{"formula": "vacancy-ordered double perovskite Cs2ZrCl6", "case": "neutral Zr vacancy defect, periodic cell with 36 atoms", "xc": "PBEsol", "remark": "doubtful", "theoretical largest spacing between adjacent energy levels near the Fermi level [eV]": 1.309, "measured": "Cs2ZrCl6 (Fm-3m): optical gap 4.77 eV (nanostructure, UV-visible absorption onset)"}
{"formula": "HgZnSSe", "sg": "P2221", "case": "In substituting for Hg, 1 in 8", "xc": "HSE06", "theoretical largest spacing between adjacent energy levels near the Fermi level [eV]": 1.075, "theoretical HOMO-LUMO gap [eV]": 0.000}
{"formula": "Ga8P3As5", "sg": "#8", "case": "N dopant on a P site (site 3 of 3), 1-in-6 replacement", "xc": "HISS", "theoretical largest spacing between adjacent energy levels near the Fermi level [eV]": 0.992, "theoretical HOMO-LUMO gap [eV]": 0.992}
{"formula": "BaAg2SiSTe3", "sg": "#8", "xc": "PBEsol", "theoretical largest spacing between adjacent energy levels near the Fermi level [eV]": 0.680, "theoretical HOMO-LUMO gap [eV]": 0.680}
{"formula": "Bi3TaO7", "sg": "C2221", "case": "W substituting for Ta, 1 in 4", "xc": "RS-DDH", "theoretical largest spacing between adjacent energy levels near the Fermi level [eV]": 1.871, "theoretical HOMO-LUMO gap [eV]": 1.347, "net spin magnetisation per cell [Bohr magnetons]": 1}
{"formula": "stannite Cu2CdGeSe4", "case": "Ag dopant on a Cd site, 1-in-5 replacement", "xc": "HSE06", "theoretical largest spacing between adjacent energy levels near the Fermi level [eV]": 0.825, "theoretical HOMO-LUMO gap [eV]": 0.000, "measured": "undoped Cu2CdGeSe4 (stannite, I-42m): band gap 1.29 eV (300 K, indirect)"}
{"formula": "InGaAsSb", "sg": "#24", "case": "Ge dopant on an As site, doped with 25% germanium", "xc": "TASK", "theoretical largest spacing between adjacent energy levels near the Fermi level [eV]": 0.340, "theoretical HOMO-LUMO gap [eV]": 0.000}
{"formula": "In2Al5P3As4", "sg": "P1", "case": "neutral In vacancy (next to 1 As and 3 P), 42-atom cell", "xc": "PBEsol+D3", "remark": "doubtful", "theoretical largest spacing between adjacent energy levels near the Fermi level [eV]": 0.531}